formula; space group; case; method; remark; result; experiment
Ga3AlP4; R3m; -2.4% uniaxial strain along [0001]; OFR2; -; calculated minimum direct energy gap 1.549 eV; -
LaSc3N4; P4/mmm; -; HSE06; -; electronic DOS in a window of about ±0.2 eV centered on the Fermi energy 0.087 states/eV per atom; -
ZrRu3Si2; P6/mmm; -; HSE06; -; "second-order elastic constant C33 403.3 GPa; second-order elastic constant C44 132.0 GPa; Poisson's ratio from the Hill-averaged bulk and shear moduli 0.285; polycrystalline longitudinal sound velocity 6.877 km s⁻¹; aggregate shear-wave velocity VS 3.771 km s⁻¹; ΘD (elastic) 507.4 K"; -
Sr3CaO4; Cmmm; -; r2SCAN+D3(BJ)-ATM; -; εs 17.6; -
bismuth oxyselenide; No. 139; at 2.5 GPa; OFR2; -; atomic volume 17.8 Å³ per atom; Bi2O2Se (I4/mmm) at ambient pressure: volume 18.49 Å³/atom (diffraction)
PtK2Se2; No. 36; -; LDA; doubtful: it includes the strain energy of another functional's geometry; E_f -0.90 eV atom⁻¹; -
Mo3Ti3Ge2Si; No. 189; -; HSE06; -; atomic volume 15.2 Å³ per atom; -
Cd4Hg2SeTe5; No. 156; -; GAM; -; lowest optical phonon frequency at Γ (imaginary shown as negative) 15.59 cm-1; -
AuRuHfMg; No. 216; -; PBEsol; -; atomic volume 16.8 Å³ per atom; -
Na2CdZn3AlGaSe8; P1; -; PBEsol; -; "lowest optical phonon frequency at Γ (imaginary shown as negative) 39.55 cm-1; average high-frequency dielectric constant 6.233; long-wavelength index of refraction (isotropic average) 2.497"; -
WScCa2S3O3; No. 1; -; r2SCAN; -; atomic volume 17.3 Å³ per atom; -
CuZr2Hf; No. 123; -; LDA; -; ΘD (elastic) 289.0 K; -
PdPt5Si3; No. 38; -; PBEsol; without LO-TO splitting; highest-frequency Γ mode without LO–TO splitting 391 cm-1; -
PdPtRhY; No. 47; on the lattice of ScRhPtPd; PBEsol; -; calculated energy gap 0.00 eV; -
Nb2TiN; No. 129; -; WC; -; electronic DOS in a window of about ±0.2 eV centered on the Fermi energy 0.755 states/eV per atom; -
SnSi7; I-42m; -3% biaxial strain in the (001) plane; HSE06; -; calculated energy gap 0.67 eV; -